HSE06 gives RbNaPH [No. 156] a cell volume per atom of 25.1 Å³/atom.

LDA predicts that Mg₃Hg₂ZnS₆ [No. 156] has a cell volume per atom of 22.3 Å³/atom.

HSE06 gives Hg₄S₂SeTe [No. 115] a cell volume per atom of 29.1 Å³/atom.

r2SCAN predicts that CuHg₂GaSe₄ [No. 82] has a cell volume per atom of 25.4 Å³/atom.

MACE-MPA-0 (machine-learned potential) gives FeAl₃ [No. 136] a cell volume per atom of 15.4 Å³/atom.

PBEsol+D3 predicts that InTe [No. 71] has a cell volume per atom of 28.9 Å³/atom. In experiments on InTe (Fm-3m), the volume is 29.22 Å³/atom (diffraction).

optB88-vdW gives Sc₃CoAl₃Sn₂ [No. 189] a cell volume per atom of 19.1 Å³/atom.

r²SCAN+SOC predicts that Ti₂Ge [No. 140] has a cell volume per atom of 16.1 Å³/atom.

PBEsol predicts that Al₆Pb₅ [No. 167] has a cell volume per atom of 26.5 Å³/atom.

HSE06 gives Hf₂C [No. 166] a cell volume per atom of 16.4 Å³/atom.

r2SCAN gives Mg6TeS5 [Pm] a cell volume per atom of 24.3 Å³/atom.

MS-B86bl predicts that Si₅C [No. 44] (pressure: 6 GPa) has a cell volume per atom of 15.7 Å³/atom.

r²SCAN+SOC gives CaYRh₂ [No. 225] a cell volume per atom of 19.6 Å³/atom.

PET-OMat-S (machine-learned potential) gives CrB-type NbB [No. 63] (+1.5% equibiaxial strain in (010)) a cell volume per atom of 11.8 Å³/atom. In the lab, unstrained NbB (Cmcm) shows a volume of 11.39 Å³/atom (diffraction).

SevenNet-l3i5 (machine-learned potential) gives K₂HfTeO₆ [No. 225] (-2.4% axial strain in the [001] direction) a cell volume per atom of 13.0 Å³/atom.

PBEsol gives CaWO4 [I41/a] (+1% uniaxial strain along [001]) a cell volume per atom of 12.9 Å³/atom. As measured, unstrained CaWO4 (I41/a) has a volume of 13.03 Å³/atom (diffraction).

MACE-MPA-0 (machine-learned potential) gives HfPt₃Zr₄N₂ [No. 69] (remark: doubtful: it relaxed to a cell whose proportions differ from the given one's by over 8%) a cell volume per atom of 16.6 Å³/atom.

PBEsol predicts that MoAlB MAB phase has a cell volume per atom of 11.5 Å³/atom. In experiments on it, the volume is 11.61 Å³/atom (diffraction).

PET-OMAD-S+D3(BJ) (machine-learned potential) predicts that InGaAlSb₃ [No. 20] has a cell volume per atom of 29.5 Å³/atom.

r2SCAN predicts that Ag₂HgSnS₂Te₂ [No. 42] has a cell volume per atom of 29.2 Å³/atom.

LDA gives Ti₂PdNiZn₂In₂ [No. 115] a cell volume per atom of 15.0 Å³/atom.

Stillinger-Weber (force field) gives Zn₂STe [No. 160] (+1% equibiaxial strain in (101̄0)) a cell volume per atom of 24.6 Å³/atom.

PBEsol gives Pt5SiAs [P4/mmm] a cell volume per atom of 15.4 Å³/atom.

PET-OMat-S (machine-learned potential) predicts that Pt₂Cu [No. 139] has a cell volume per atom of 14.4 Å³/atom.

r²SCAN+D3(BJ)-ATM predicts that LuHfTaO6 [P42nm] has a cell volume per atom of 12.6 Å³/atom.

r²SCAN+D3(BJ) predicts that Zr₃S₅Te [No. 156] (+3% axial strain in the [112̄0] direction) has a cell volume per atom of 24.4 Å³/atom.

HSE06 gives Cs₂PdBr₄ [No. 139] a cell volume per atom of 44.3 Å³/atom.

PET-MAD-S 1.6+D3(BJ) (machine-learned potential) predicts that Rb₄TeHI [No. 107] has a cell volume per atom of 39.4 Å³/atom.

LDA gives Ti₄CuGaN₂ [No. 187] a cell volume per atom of 12.1 Å³/atom.

HSE06 gives TaPd₂Zn [No. 123] a cell volume per atom of 15.1 Å³/atom.

r2SCAN gives CoPdNi₄ [No. 216] a cell volume per atom of 11.7 Å³/atom.

LDA predicts that Ir [No. 139] has a cell volume per atom of 14.2 Å³/atom. As measured, Ir (Fm-3m) has a volume of 14.15 Å³/atom (diffraction).